First-principles data

* ZnCN₂ in R3̄m: PBEsol E_f -0.03 eV per atom
* MgPdNiIn in F4̄3m: r²SCAN-L E_f -0.39 eV per atom
* KNbO3 in P4mm: RPA@r²SCAN E_f -2.69 eV per atom [expt.: KNbO3 (orthorhombic perovskite, Amm2): formation enthalpy -1336 kJ/mol (powder, 298 K, oxide melt solution calorimetry with thermochemical cycle)]
* KLaNb₂O₆ in I4̄2m: SevenNet-l3i5 (machine-learned potential) E_f -2.65 eV per atom
* In₆S₂Te₇ in C2/m: r2SCAN E_f -0.43 eV per atom
* BaSrAgAs in F-43m: r2SCAN E_f -0.83 eV per atom
* In3Se2S in P3m1: PET-OMat-S+D3(BJ) (machine-learned potential) E_f -0.52 eV per atom
* Rh₄NiPtAl₆ in C2/m: vdW-DF-cx (remark: doubtful: it includes the strain energy of another functional's geometry) E_f -0.96 eV per atom
* CaCr₂In₄ in I4/mmm: r2SCAN (remark: not the ground state) E_f -0.11 eV per atom
* MgTl₂CdF₆ in P4/mmm: GAM E_f -2.51 eV per atom
* AgO in P2₁/c: r2SCAN (remark: doubtful: two programs disagree under PBEsol) E_f -0.20 eV per atom [expt.: formation enthalpy -12.1 kJ/mol (298 K)]
* Hg₂AgSb in Amm2: PBEsol E_f 0.13 eV per atom